Simulation summary

crystal & symmetry & functional & bulk elastic modulus [GPa] & experiment \\
\hline
cubic perovskite KCaCl$_3$ & - & r²SCAN+rVV10 & 29 & - \\
CaPdAs & P$\bar{6}$m2 & r²SCAN & 75 & - \\
Ni7PtSi8 & P-1 & r²SCAN & 182 & - \\
La3RhPd2Sn3 & P-62m & r²SCAN & 92 & - \\
CoF$_2$ & Pnma & r²SCAN+U & 34 & CoF2 (P42/mnm): bulk modulus = 108.7 GPa \\
HgCd$_4$O$_5$ & I4/m & r²SCAN & 146 & - \\
MnScO3 & P63cm & r²SCAN+U & 188 & - \\
Ni3Ir2Pt2 & C2/m & r²SCAN & 255 & - \\
ScNi$_4$As$_2$ & P4$_2$/mnm & r²SCAN & 169 & - \\
SrNiSn$_2$ & Cmcm & r²SCAN & 64 & - \\
YZnIn & P6$_3$mc & r²SCAN & 71 & - \\
Ti4TaAl5 & P4/mmm & r²SCAN & 130 & - \\